With GGA-PBEsol, we obtain for cubic Zr$_4$C$_3$N (No. 221) a unit-cell edge length a of 4.643 angstrom.
Measurements on Nb2N (P-31m) find a = 5.267, c = 4.988 Å (β). Measurements on Nb2N (hexagonal close-packed, P63/mmc) find a density of 8.08 g/cm³ (pycnometry). With GGA-PBEsol, we obtain for β-Nb$_2$N a unit-cell edge length a of 5.253 angstrom, a unit-cell parameter c of 4.942 angstrom, a crystallographic density D$_x$ of 8.428 g/cm3, a mean nearest-neighbour distance of 2.142 angstrom and an average bond length from N to its 6 closest atoms of 2.144 angstrom.
Calculations on a substitutional Hf impurity at the Sc site (Hf$_{Sc}$) in hexagonal ScRuP (No. 189) (x_Hf = 16.7%) with GGA-PBE yield a unit-cell edge length a of 6.538 angstrom, a unit-cell parameter c of 3.657 angstrom, a mean dopant-site bond length (CN = 11) of 2.822 angstrom and a volumetric strain based on volume per atom of 0.082 %.
In the lab, CaBe2As2 (P-3m1) shows a = 3.876 Å (Guinier powder X-ray diffraction). With DFT-LDA, we obtain for CaBe2As2 (P-3m1) a unit-cell edge length a of 3.815 angstrom, a unit-cell parameter c of 6.659 angstrom, a crystallographic density D$_x$ of 4.115 g/cm3, a mean nearest-neighbour distance of 2.410 angstrom and a minimum nearest-neighbour distance of 2.293 angstrom.
Calculations on orthorhombic ordered Sn$_{0.5}$Ge$_{0.5}$O$_2$ (No. 65) with GGA-PBEsol yield a unit-cell edge length a of 6.450 angstrom, a b-axis lattice constant of 6.559 angstrom and a unit-cell parameter c of 3.056 angstrom.
Calculations on CoAgAl2 (P4/mmm) (under -2.4% of biaxial strain in the (001) plane (on the ordered crystal's own axes)) with GGA-PBEsol yield a unit-cell edge length a of 2.786 angstrom and a unit-cell parameter c of 6.953 angstrom.
Calculations on hexagonal FeCoSn$_2$ (No. 191) with GGA-PBE yield a unit-cell edge length a of 5.295 angstrom, a unit-cell parameter c of 8.733 angstrom, a crystallographic density D$_x$ of 8.275 g/cm3, a mean nearest-neighbour distance of 2.622 angstrom and an average bond length from Co to its 10 closest atoms of 2.630 angstrom.
Calculations on In substituting for Si (site 1 of 5) in W4GeSi7 (Amm2) (1 in 21) with r²SCAN yield a unit-cell edge length a of 9.164 angstrom, a b-axis lattice constant of 4.585 angstrom, a unit-cell parameter c of 7.924 angstrom, a mean dopant-site bond length (CN = 10) of 2.712 angstrom and a volumetric strain based on volume per atom of 1.863 %.
With GGA-PBEsol, we obtain for a substitutional Hg impurity at the Ga site (Hg$_{Ga}$) (next to 4 S) in tetragonal AgGaSeS (No. 81) (1/8 substitution) a unit-cell edge length a of 5.773 angstrom, a unit-cell parameter c of 10.99 angstrom, a mean dopant-site bond length (CN = 4) of 2.519 angstrom and a volumetric strain based on volume per atom of 1.596 %.
Calculations on orthorhombic Ga$_3$Al$_3$P$_4$As$_2$ (No. 25) with GGA-PBE yield a unit-cell edge length a of 3.952 angstrom, a b-axis lattice constant of 3.952 angstrom and a unit-cell parameter c of 16.72 angstrom.
With GGA-PBEsol, we obtain for a substitutional Se impurity at the N site (Se$_{N}$) in willemite-II Si$_3$N$_4$ (1/16 substitution) a unit-cell edge length a of 6.583 angstrom, a mean dopant-site bond length (CN = 3) of 2.242 angstrom and a volumetric strain based on volume per atom of 5.950 %.
Experimentally, TiSi2 (Cmcm) has a = 3.55, b = 13.49, c = 3.55 Å (film, X-ray diffraction, on the paper's own axes). Calculations on C49 TiSi$_2$ (No. 63) (at a (010) biaxial strain of +1.5%) with GGA-PBE yield a unit-cell edge length a of 3.600 angstrom, a b-axis lattice constant of 13.43 angstrom and a unit-cell parameter c of 3.632 angstrom.
With GGA-PBEsol, we obtain for V substituting for Ti in Sr2TiMnO6 (P4/mmm) (1 in 4) (remark: not the ground state) a unit-cell edge length a of 3.857 angstrom, a unit-cell parameter c of 7.601 angstrom, a mean dopant-site bond length (CN = 6) of 1.877 angstrom and a volumetric strain based on volume per atom of 0.082 %.
Calculations on W substituting for Ta in CrTaO4 (Cmmm) (1 in 4) with GGA-PBEsol yield a unit-cell edge length a of 6.455 angstrom, a b-axis lattice constant of 6.589 angstrom, a unit-cell parameter c of 3.005 angstrom, a mean dopant-site bond length (CN = 6) of 1.964 angstrom and a volumetric strain based on volume per atom of -0.669 %.
With GGA-PBEsol, we obtain for B substituting for O in AgO (P42/mmc) (under -0.8% of biaxial strain in the (001) plane, 5% B) a unit-cell edge length a of 3.201 angstrom, a unit-cell parameter c of 5.529 angstrom, a mean dopant-site bond length (CN = 4) of 2.085 angstrom and a volumetric strain based on volume per atom of 0.081 %.
Calculations on a substitutional Zr impurity at the Ti site (Zr$_{Ti}$) (site 2 of 3) in monoclinic ordered TiGe$_{0.25}$Si$_{1.75}$ (No. 5) (1/8 substitution) with GGA-PBE yield a unit-cell edge length a of 8.664 angstrom, a b-axis lattice constant of 8.377 angstrom, a unit-cell parameter c of 4.873 angstrom, a mean dopant-site bond length (CN = 14) of 2.909 angstrom and a volumetric strain based on volume per atom of 2.247 %.